First-principles data

CuCoOS [P2$_{1}$/m] by r2SCAN (remark: has imaginary modes; without LO-TO splitting) -> highest Γ-point phonon frequency 686 1/cm
RbNdO$_{2}$ [R$\bar{3}$m] by r2SCAN (remark: without LO-TO splitting) -> highest Γ-point phonon frequency 446 1/cm
AgNi(SO4)2 [P-1] by r2SCAN+U (remark: without LO-TO splitting) -> highest Γ-point phonon frequency 1217 1/cm
Sr$_{2}$PtTiO$_{6}$ [P2$_{1}$/c] by r2SCAN (remark: without LO-TO splitting) -> highest Γ-point phonon frequency 800 1/cm
SrLaVO$_{4}$ [I4mm] by r2SCAN+U (remark: without LO-TO splitting) -> highest Γ-point phonon frequency 632 1/cm
Sr$_{2}$(NO$_{3}$)(OH)$_{3}$ [P$\bar{6}$2m] by r2SCAN (remark: without LO-TO splitting) -> highest Γ-point phonon frequency 3802 1/cm
BiTeO$_{4}$F [C2/m] by r2SCAN (remark: has imaginary modes; without LO-TO splitting) -> highest Γ-point phonon frequency 827 1/cm
EuCl$_{3}$·6H$_{2}$O [P2/c] by r2SCAN+rVV10 (remark: without LO-TO splitting) -> highest Γ-point phonon frequency 3612 1/cm
AuF4 [Fdd2] by r2SCAN (remark: without LO-TO splitting) -> highest Γ-point phonon frequency 636 1/cm
LaAg$_{2}$F$_{6}$ [C2/m] by r2SCAN (remark: has imaginary modes; without LO-TO splitting) -> highest Γ-point phonon frequency 458 1/cm
Y(CN2)F [P21/m] by r2SCAN (remark: without LO-TO splitting) -> highest Γ-point phonon frequency 2099 1/cm
Ba$_{3}$Nb$_{2}$VO$_{9}$ [P$\bar{3}$m1] by r2SCAN+U (remark: without LO-TO splitting) -> highest Γ-point phonon frequency 746 1/cm
NiAu$_{2}$GeO$_{4}$ [P2/m] by r2SCAN+U (remark: without LO-TO splitting) -> highest Γ-point phonon frequency 693 1/cm
Ag$_{2}$AsS$_{2}$ [C2/m] by r2SCAN (remark: without LO-TO splitting) -> highest Γ-point phonon frequency 373 1/cm
Nb$_{2}$Al [P4$_{2}$/mnm] by r2SCAN (remark: without LO-TO splitting) -> highest Γ-point phonon frequency 395 1/cm
(H$_{3}$O)CdCl$_{3}$ [Pnma] by r2SCAN+rVV10 (remark: without LO-TO splitting) -> highest Γ-point phonon frequency 3223 1/cm
AgS2O7 [P-1] by r2SCAN (remark: without LO-TO splitting) -> highest Γ-point phonon frequency 1335 1/cm
orthorhombic BaF2 [Pnma] by r2SCAN (remark: without LO-TO splitting) -> highest Γ-point phonon frequency 338 1/cm; vs experiment: BaF2 (fluorite, Fm-3m): highest zone-centre phonon = 240.9 cm⁻¹ (single crystal, 300 K, Raman spectroscopy)
Tb$_{5}$NiPb$_{3}$ [P6$_{3}$/mcm] by r2SCAN (remark: has imaginary modes; without LO-TO splitting) -> highest Γ-point phonon frequency 151 1/cm
RbC4N5 [P21/c] by r2SCAN (remark: without LO-TO splitting) -> highest Γ-point phonon frequency 2298 1/cm
Ca3C3Se [P1] by r2SCAN (remark: without LO-TO splitting) -> highest Γ-point phonon frequency 1667 1/cm
Ca3Al2As4 [Pnnm] by r2SCAN (remark: without LO-TO splitting) -> highest Γ-point phonon frequency 365 1/cm
CsHIF$_{7}$ [P$\bar{1}$] by r2SCAN (remark: without LO-TO splitting) -> highest Γ-point phonon frequency 2627 1/cm
Ba$_{3}$Hf$_{2}$TiO$_{9}$ [P$\bar{3}$m1] by r2SCAN (remark: without LO-TO splitting) -> highest Γ-point phonon frequency 794 1/cm